Task: estimate the r²SCAN result for Sc3GaN4 in Pmmm.
Answer: Debye temperature from elastic constants 804.9 K

Task: estimate the r²SCAN result for intermetallic LiBi in P4/mmm.
Answer: Debye temperature from elastic constants 156.8 K
Experimentally, it has a Debye temperature of 133 K (calorimetric, T^3 term of low-temperature heat capacity in 1 kOe).